Task: estimate the DFT-r2SCAN result for orthorhombic magnesium germanide in #62.
Answer: atomic volume 19.8 Å³/atom

Q: What does PET-OMat-S+D3(BJ) (machine-learned potential) give for ScMoN3 in Pmc21?
A: The atomic volume is 11.8 Å³/atom.

Task: estimate the DFT-r2SCAN result for HfPtSi in F-43m.
Answer: atomic volume 18.6 Å³/atom
In the lab, HfPtSi (Pnma) shows a volume of 15.91 Å³/atom (diffraction).

Task: estimate the vdW-DF3-opt1 result for Hf2GaSb3 in P-4m2 (at 3 GPa).
Answer: atomic volume 21.2 Å³/atom

Task: estimate the DFT (LDA) result for CdMg4O5 in I-4m2.
Answer: atomic volume 12.5 Å³/atom

Q: What does HSE06+D3 give for trigonal InSiTe3 in #162 (+0.8% biaxial strain in the (0001) plane)?
A: The atomic volume is 31.7 Å³/atom.

Q: What does rev-vdW-DF2 give for cubic RuGe in #221?
A: The atomic volume is 14.1 Å³/atom.

Task: estimate the DFT-HSE06 result for orthorhombic WAlO4 in #65 (+1% biaxial strain in the (001) plane).
Answer: atomic volume 10.0 Å³/atom
In experiments on unstrained WAlO4 (C2/m), the volume is 9.78 Å³/atom (diffraction).

Q: What does DFT-HSE06 give for cubic IrPdCuAl in #216 (-0.5% uniaxial strain along [110])?
A: The atomic volume is 13.3 Å³/atom.

Task: estimate the PBEsol+D3(BJ)-ATM result for zinc-blende magnesium telluride.
Answer: atomic volume 32.3 Å³/atom
When MgTe (P63mc) is measured, the volume is 33.00 Å³/atom (diffraction).

Q: What does PET-MAD-S 1.6 (machine-learned potential) give for orthorhombic Ti2Rh2Co3Ni in #69 (+2.4% uniaxial strain along [001])?
A: The atomic volume is 12.2 Å³/atom.

Q: What does DFT-HSE06 give for monoclinic Ru2Co2Ni in #10 (remark: doubtful)?
A: The atomic volume is 12.8 Å³/atom.

Q: What does HSE06+D3(BJ) give for monoclinic C2F6S in #11 (at 4 GPa)?
A: The atomic volume is 11.5 Å³/atom.

Q: What does DFT-HSE06 give for MgHfIrIn in F-43m?
A: The atomic volume is 17.5 Å³/atom.

Q: What does DFT (LDA) give for tetragonal VMn2 in #139?
A: The atomic volume is 10.8 Å³/atom.

Task: estimate the PET-OMat-S (machine-learned potential) result for MgPb2SnTe2S2 in P2/m.
Answer: atomic volume 28.8 Å³/atom

Q: What does optPBE-vdW give for orthorhombic In2Al2PAs3 in #42?
A: The atomic volume is 25.8 Å³/atom.

Q: What does SevenNet-l3i5 (machine-learned potential) give for orthorhombic LaRhC2 in #38?
A: The atomic volume is 15.2 Å³/atom.

Q: What does MACE-MPA-0 (machine-learned potential) give for hexagonal La3CuSnSe7 in #173 (+1.2% biaxial strain in the (0001) plane)?
A: The atomic volume is 27.1 Å³/atom.

Task: estimate the optB88-vdW result for Pd in Fm-3m (+0.8% uniaxial strain along [111]).
Answer: atomic volume 15.3 Å³/atom
When unstrained Pd (Fm-3m) is measured, the volume is 14.75 Å³/atom (diffraction).

Task: estimate the HSE06+D3(BJ) result for trigonal W3MoS5Se3 in #156.
Answer: atomic volume 17.5 Å³/atom

Task: estimate the WC result for Sc3AlN4 in Pm-3m (at 10 GPa).
Answer: atomic volume 10.2 Å³/atom

Q: What does MACE-MPA-0 (machine-learned potential) give for hexagonal Zr2Ag2GaAl in #187?
A: The atomic volume is 18.6 Å³/atom.

Q: What does PET-MAD-S 1.6 (machine-learned potential) give for trigonal BaLaCu2Sb2 in #164?
A: The atomic volume is 26.8 Å³/atom.

Task: estimate the SevenNet-0 (machine-learned potential) result for BaCaMg2 in C2/m.
Answer: atomic volume 36.3 Å³/atom

Task: estimate the DFT-PBEsol result for CsYHgF6 in P312 (-1% uniaxial strain along [0001]).
Answer: atomic volume 22.0 Å³/atom

Q: What does DFT (LDA) give for monoclinic Li2TeI3Br3 in #8?
A: The atomic volume is 29.1 Å³/atom.

Q: What does DFT-HSE06 give for trigonal HgZn3STe3 in #156?
A: The atomic volume is 28.2 Å³/atom.

Task: estimate the PET-OMat-S (machine-learned potential) result for rhombohedral perovskite lanthanum gallate (+1.2% uniaxial strain along [1-100]).
Answer: atomic volume 12.3 Å³/atom
When unstrained LaGaO3 (R-3c) is measured, the volume is 11.91 Å³/atom (diffraction).

Q: What does MACE-MPA-0 (machine-learned potential) give for hexagonal HfCoP in #187?
A: The atomic volume is 14.2 Å³/atom.

Q: What does SOGGA11 give for ZnCdTe2 in Pmn21?
A: The atomic volume is 36.2 Å³/atom.

Task: estimate the r2SCAN+D3(BJ)+SOC result for orthorhombic TaNbGe in #69 (+1% uniaxial strain along [001]).
Answer: atomic volume 16.7 Å³/atom